Computed values

With revPBE+D3(BJ), we obtain for monoclinic Sn2GeSiO8 (P2/m) ((001) biaxial strain, ε = +4.5%) an electron effective mass of 0.18 electron masses.
With MACE-MPA-0 (machine-learned potential), we obtain for hexagonal HCdOF (P6_3mc) a volume of 13.3 Å³ per atom.
Calculations on hexagonal NaCuSn (P6_3/mmc) with SevenNet-0 (machine-learned potential) (remark: doubtful: it relaxed to a cell whose proportions differ from the given one's by over 8%; without LO-TO splitting) yield a highest zone-center phonon of 256 cm⁻¹.
Calculations on orthorhombic AuIn2Sn2 (Aea2) ((001) biaxial strain, ε = +4.5%) with r2SCAN yield a density of states within about 0.2 eV of the Fermi level of 0.336 states/eV per atom.
With LDA, we obtain for O3-NaCoO2 (R-3m) an electron effective mass of 1.05 electron masses.
With PET-OMat-S (machine-learned potential), we obtain for orthorhombic HfSnO4 (Cmmm) ((001) biaxial strain, ε = +2%) an energy relative to the unstrained cell of 9.385 meV/atom and a mean in-plane stress, positive in tension of 5.745 GPa.
Calculations on cubic LuH2 (Fm-3m) (lattice fixed to that of LaH2) with PET-OMat-S (machine-learned potential) yield a bulk modulus of 19 GPa.
With B3PW91, we obtain for tetragonal InAlP2 (P-4m2) ((001) biaxial strain, ε = -0.5%) a computed band gap of 2.80 eV. In the lab, Al0.5In0.5P (alloy, F-43m) shows a smallest direct gap of 2.69 eV (film, 5 K).
Calculations on hexagonal LuGaO3 (P6_3/mmc) with r2SCAN yield a density of 8.092 g/cm³, a mean distance to the nearest neighbour of 1.989 Å, a lattice constant a of 3.442 Å, a lattice constant c of 11.71 Å and a mean distance from the Ga site to its 5 nearest neighbours of 1.956 Å. In experiments on LuGaO3 (phase not stated), the density is 8.8 g/cm³.
With SevenNet-l3i5 (machine-learned potential), we obtain for orthorhombic Ru4Rh2CoCuAl8 (Cmmm) a volume of 13.4 Å³ per atom.
With PBE, we obtain for orthorhombic LuV2Co2B (Cmm2) a magnetic moment of 0.00 μB per atom.
Calculations on monoclinic SrSnS2 (P2_1/c) with PBEsol yield a volume of 25.4 Å³ per atom.
With PW91, we obtain for R8 Si a volume of 18.3 Å³ per atom. In experiments on Si (Fd-3m), the volume is 20.02 Å³/atom (298 K, diffraction).
Calculations on orthorhombic SbGa2P2As (Imm2) ((100) biaxial strain, ε = -2%) with PBE yield a volume of 23.1 Å³ per atom.
With r2SCAN, we obtain for Ba3In2O3Te3 (Imm2) a formation energy of -1.60 eV per atom.
With PBE, we obtain for RbCuTe (P4/nmm) (-0.5% biaxial strain in the (001) plane) a strain normal to the (001) plane of 0.539 %.
With LDA, we obtain for rhombohedral YInN2 (R-3m) a volume of 13.1 Å³ per atom.
Calculations on InAlPAs (P3m1) with RPBE yield a volume of 25.5 Å³ per atom.
With PBE+D3(BJ), we obtain for rhombohedral PbSnAs2 (R3m) ((0001) biaxial strain, ε = -1.6%) a lattice constant a of 4.107 Å, a lattice constant c of 27.01 Å, a density of 6.005 g/cm³, a mean distance to the nearest neighbour of 2.656 Å, a shortest distance from Sn to its first shell of neighbours of 2.594 Å and a longest distance from Sn to its first shell of neighbours of 2.665 Å.
Calculations on tetragonal HfVN2 (P4/mmm) (spin-unpolarized) with PBEsol yield a lattice constant a of 3.060 Å, a lattice constant c of 4.316 Å, a density of 10.58 g/cm³ and a mean distance to the nearest neighbour of 2.158 Å.
Calculations on rhombohedral ScInN2 (R-3m) ((0001) biaxial strain, ε = -2.4%) with WC yield an energy relative to the unstrained cell of 19.76 meV/atom and a mean in-plane stress, positive in tension of -11.46 GPa.
Calculations on a sheet of InI with HSE06@PBE yield an electron affinity of 2.47 eV.
With PBEsol, we obtain for hexagonal BaSrHf2S6 (P-6m2) a formation energy of -1.78 eV per atom.
Calculations on trigonal Ge2Al2O5 (P-3m1) (lattice fixed to that of Ge2Ga2O5) with r2SCAN+rVV10 yield a mean distance to the nearest neighbour of 2.090 Å and a mean distance from the Al site to its 3 nearest neighbours of 1.868 Å.